smithsonite (zinc carbonate) / GGA-PBEsol (remark: without LO-TO splitting) / highest-frequency Γ mode without LO–TO splitting: 1404 1/cm [experiment: highest zone-centre phonon 1408 cm⁻¹ (powder, Raman)]
delta′-LiAl3 [Pm-3m] / GGA-PBEsol (remark: without LO-TO splitting) / highest-frequency Γ mode without LO–TO splitting: 369 1/cm
ScCuS₂ [#156] / GGA-PBEsol (remark: without LO-TO splitting) / highest-frequency Γ mode without LO–TO splitting: 371 1/cm
white tin (tin), at a pressure of 4.5 GPa / r2SCAN meta-GGA (remark: without LO-TO splitting) / highest-frequency Γ mode without LO–TO splitting: 147 1/cm [experiment: Sn (beta-Sn, body-centred tetragonal, I41/amd) at ambient pressure: highest zone-centre phonon 125.1 cm⁻¹ (300 K, Raman scattering)]
calcium oxide, at a pressure of 4 GPa / DFT-LDA (remark: without LO-TO splitting) / highest-frequency Γ mode without LO–TO splitting: 313 1/cm [experiment: CaO (Fm-3m) at ambient pressure: highest zone-centre phonon 311 cm⁻¹]
rock-salt ScSb [Fm-3m], at 4.5 GPa / GGA-PBEsol (remark: without LO-TO splitting) / highest-frequency Γ mode without LO–TO splitting: 245 1/cm
hexagonal zinc sulfide, +1.5% (0001) biaxial strain / GGA-PBEsol (remark: without LO-TO splitting) / highest-frequency Γ mode without LO–TO splitting: 334 1/cm [experiment: unstrained ZnS (F-43m): highest zone-centre phonon 278 cm⁻¹ (at 16 K, by Raman scattering)]
B2 ZrRu / GGA-PBEsol (remark: without LO-TO splitting) / highest-frequency Γ mode without LO–TO splitting: 190 1/cm
InGa2AlAs4 [I-42m] / GGA-PBEsol (remark: without LO-TO splitting) / highest-frequency Γ mode without LO–TO splitting: 362 1/cm
NiCuRu [P3m1] / PET-OMat-S (machine-learned potential) (remark: without LO-TO splitting) / highest-frequency Γ mode without LO–TO splitting: 260 1/cm
ruthenium diselenide [#205], at a pressure of 3 GPa / PET-OMAD-S (machine-learned potential) (remark: without LO-TO splitting) / highest-frequency Γ mode without LO–TO splitting: 282 1/cm
NbSiC2 [P3m1] / PET-MAD-S 1.6 (machine-learned potential) (remark: without LO-TO splitting) / highest-frequency Γ mode without LO–TO splitting: 826 1/cm
KLiTe [#129], at a pressure of 1 GPa / GGA-PBEsol (remark: without LO-TO splitting) / highest-frequency Γ mode without LO–TO splitting: 352 1/cm
RhPtAl₂ [#123] / MACE-MPA-0 (machine-learned potential) (remark: without LO-TO splitting) / highest-frequency Γ mode without LO–TO splitting: 338 1/cm
GaAlSb₂ [#115], at a pressure of 4 GPa / PET-OMAD-S+D3(BJ) (machine-learned potential) (remark: without LO-TO splitting) / highest-frequency Γ mode without LO–TO splitting: 360 1/cm
hexagonal lanthanum oxide, at a pressure of 2 GPa / GGA-PBEsol (remark: without LO-TO splitting) / highest-frequency Γ mode without LO–TO splitting: 445 1/cm [experiment: La2O3 (P-3m1) at ambient pressure: highest zone-centre phonon 408 cm⁻¹ (single crystal, Raman spectroscopy)]
fluorite-type lanthanum dihydride, +0.5% (001) biaxial strain / GGA-PBE (remark: without LO-TO splitting) / highest-frequency Γ mode without LO–TO splitting: 932 1/cm
AlScIn2N4 [R-3m] / PET-OMAD-S (machine-learned potential) (remark: without LO-TO splitting) / highest-frequency Γ mode without LO–TO splitting: 635 1/cm
hexagonal niobium disilicide / PET-OMAD-S (machine-learned potential) (remark: without LO-TO splitting) / highest-frequency Γ mode without LO–TO splitting: 377 1/cm
ZnO [F-43m], +1.2% biaxial strain in the (001) plane / PET-OMat-S+D3(BJ) (machine-learned potential) (remark: without LO-TO splitting) / highest-frequency Γ mode without LO–TO splitting: 378 1/cm [experiment: unstrained ZnO (P63mc): highest zone-centre phonon 551.7 cm⁻¹ (single crystal, 10 K, inelastic neutron scattering)]
hexagonal titanium diboride, -2.4% uniaxial deformation along [11̄00] / PET-MAD-S 1.6 (machine-learned potential) (remark: without LO-TO splitting) / highest-frequency Γ mode without LO–TO splitting: 877 1/cm
ScInN₂ [#160], at a pressure of 10 GPa / GGA-PBEsol (remark: without LO-TO splitting) / highest-frequency Γ mode without LO–TO splitting: 635 1/cm
VWSi [F-43m] / GGA-PBEsol (remark: without LO-TO splitting) / highest-frequency Γ mode without LO–TO splitting: 289 1/cm
CaF2 [Fm-3m], -1.5% biaxial strain in the (001) plane / GGA-PBEsol (remark: without LO-TO splitting) / highest-frequency Γ mode without LO–TO splitting: 338 1/cm [experiment: unstrained CaF2 (fluorite, Fm-3m): highest zone-centre phonon 323 cm⁻¹ (single crystal, 300 K, Raman spectroscopy)]
RuPtAgGa [#216], with the lattice vectors of RuPtAgAl / r2SCAN meta-GGA (remark: without LO-TO splitting) / highest-frequency Γ mode without LO–TO splitting: 214 1/cm
L12 TiPd₃ / GGA-PBE (remark: without LO-TO splitting) / highest-frequency Γ mode without LO–TO splitting: 206 1/cm
Cu2O [Pn-3m], +0.5% biaxial strain in the (001) plane / GGA-PBEsol (remark: without LO-TO splitting) / highest-frequency Γ mode without LO–TO splitting: 655 1/cm [experiment: unstrained Cu2O (cuprite, Pn-3m): highest zone-centre phonon 605 cm⁻¹ (single crystal, infrared reflectance with Kramers-Kronig transformation)]
rock-salt ScP [Fm-3m] / GGA-PBEsol (remark: without LO-TO splitting) / highest-frequency Γ mode without LO–TO splitting: 323 1/cm
matlockite-type SrFBr [#129] / PET-OMAD-S (machine-learned potential) (remark: without LO-TO splitting) / highest-frequency Γ mode without LO–TO splitting: 282 1/cm
Cd₂HgSeTe₂ [#119] / Stillinger-Weber (force field) (remark: without LO-TO splitting) / highest-frequency Γ mode without LO–TO splitting: 239 1/cm
WVN₂ [#187] / GGA-PBEsol (remark: without LO-TO splitting) / highest-frequency Γ mode without LO–TO splitting: 638 1/cm
GaAlN₂ [#123], under uniaxial strain of -3% in the [001] direction, other dimensions fixed / DFT-LDA (remark: without LO-TO splitting) / highest-frequency Γ mode without LO–TO splitting: 765 1/cm